DFT results

In the lab, unstrained TiO2 (P42/mnm) shows a volume of 10.39 Å³/atom (diffraction). We ran PBE+U on rutile TiO2 in P42/mnm (-1.6% uniaxial strain along [001]) and found that its volume is 10.9 Å³/atom.
When In8CdAu in #21 is calculated with PET-OMAD-S (machine-learned potential), the volume is 25.0 Å³/atom.
We ran SevenNet-l3i5 (machine-learned potential) on MoV2HfN4 in #10 and found that its volume is 10.0 Å³/atom.
When Ge2Si3 in Cm is calculated with GFN1-xTB (tight binding), the volume is 22.9 Å³/atom.
We ran DFT-PBEsol on Zn7SSe6 in #44 and found that its volume is 21.9 Å³/atom.
We ran DFT-r2SCAN on Pb2HgCl6 in I4/mmm and found that its volume is 27.8 Å³/atom.
Measurements on SnTe (Fm-3m) find a volume of 31.45 Å³/atom (diffraction). We ran DFT-PBEsol on cubic SnTe and found that its volume is 30.9 Å³/atom.
In the lab, InAgSe2 (I-42d) shows a volume of 27.27 Å³/atom (diffraction). We ran DFT-PBEsol on chalcopyrite InAgSe2 and found that its volume is 27.3 Å³/atom.
Experimentally, InP (F-43m) has a volume of 25.27 Å³/atom (diffraction). We ran DFT-PBEsol on wurtzite InP and found that its volume is 25.4 Å³/atom.
Measurements on Ta2NiBa3O9 (P-3m1) find a volume of 13.53 Å³/atom (diffraction). When Ta2NiBa3O9 in #164 is calculated with DFT-PBEsol, the volume is 13.3 Å³/atom.
We ran DFT-PBE on Fe8PrNd3P8 in #123 and found that its volume is 15.2 Å³/atom.
We ran DFT (LDA) on Ge2SeTe in Cm (+2% biaxial strain in the (010) plane) and found that its volume is 23.9 Å³/atom.
We ran DFT-PBEsol on CoRhLu in #74 (+3% (001) biaxial strain) and found that its volume is 15.7 Å³/atom.
We ran DFT-PBE on NbTa2N3 in #8 (+2% (001) biaxial strain) and found that its volume is 11.3 Å³/atom.
We ran SevenNet-l3i5 (machine-learned potential) on InAuNi in #156 and found that its volume is 17.2 Å³/atom.
When AgZrGe in #139 is calculated with DFT-PBEsol, the volume is 17.9 Å³/atom.